Computed values

* B2 AuCd (space group Pm-3m): GGA-PBEsol average volume per atom 18.3 Å^3/atom; vs experimental value: volume 18.30 Å³/atom (diffraction)
* hexagonal tungsten phosphide (space group No. 187): GGA-PBEsol average volume per atom 14.3 Å^3/atom; vs experimental value: WP (Pnma): volume 14.39 Å³/atom (diffraction)
* rhombohedral InSbSe3 (space group No. 160), +0.75% (0001) biaxial strain: r2SCAN+D3(BJ) (remark: without LO-TO splitting) highest optical phonon frequency at Γ 207 cm^-1
* tin monoxide, two-dimensional structure, uniaxial ε = +1.2% along the shortest lattice translation: r²SCAN E_vac − E_CBM 2.31 eV